First-principles data

Hf6SnBi2 (space group P-62m), +3% uniaxial strain along [0001], other dimensions held
functional: HISS
computed Eg: 0.00 eV

Ag3 Co2 Ni1 (space group P3m1, No. 156)
functional: MGGAC
computed Eg: 0.00 eV

C18H10Cl2O2S2 (space group P-1), -3.6% uniaxial strain along [100]
functional: LAK
computed Eg: 1.44 eV
observed: unstrained C18H10Cl2O2S2 (P-1): optical gap 2.08 eV (295 K, optical spectroscopy)

Ga1 In4 N6 Sc1 (space group P3, No. 143)
functional: PBEsol
computed Eg: 0.86 eV